Computed values

| Formula | Symmetry | Functional | Mean atomic volume [Å3/atom] | measured |
|---|---|---|---|---|
| hexagonal MgBeSi | P6₃/mmc | DFT (r2SCAN) | 15.4 | - |
| CsRbNb2O6 | R3m | DFT (r2SCAN) | 14.5 | - |
| hollandite titanium dioxide | I4/m | DFT (r2SCAN) | 12.8 | TiO2 (P42/mnm): volume = 10.38 Å³/atom (diffraction) |
| RbBaInAs2 | Cmc21 | hybrid DFT (HSE06) | 34.9 | - |
| monoclinic K₄H₃(OH) | Cm | vdW-DF-cx | 19.7 | - |
| Cs2SbO2(AsO4) | P21/m | DFT (r2SCAN) | 19.3 | - |
| cubic LiMgAgHg | F-43m | DFT (r2SCAN) | 17.9 | - |
| monoclinic MgTeO₄ | P2₁/c | DFT (r2SCAN) | 11.2 | - |
| Mo2In7C | P-3m1 | DFT (r2SCAN) | 21.1 | - |
| cubic MgCoSb | F-43m | DFT (r2SCAN) | 18.3 | - |
| rhombohedral RbBr₂Cl | R3m | DFT (r2SCAN) | 33.1 | - |
| tetragonal SrIrSi | P4/nmm | DFT (r2SCAN) | 24.7 | - |